xenotime HoPO4 by r²SCAN+D4 (remark: without LO-TO splitting) -> highest Γ-point phonon frequency 1068 1/cm; vs expt.: highest zone-centre phonon = 1055 cm⁻¹ (295 K, micro-Raman)
inverse spinel MgFe2O4 (Imma) by PBE+U (remark: without LO-TO splitting) -> highest Γ-point phonon frequency 655 1/cm
Aurivillius-phase SrBi2Nb2O9 (Cmc21) by PBE (remark: without LO-TO splitting) -> highest Γ-point phonon frequency 843 1/cm
anatase TiO2 (I41/amd) by LAK (remark: without LO-TO splitting) -> highest Γ-point phonon frequency 633 1/cm; vs expt.: highest zone-centre phonon = 639 cm⁻¹ (anatase, powder, Raman)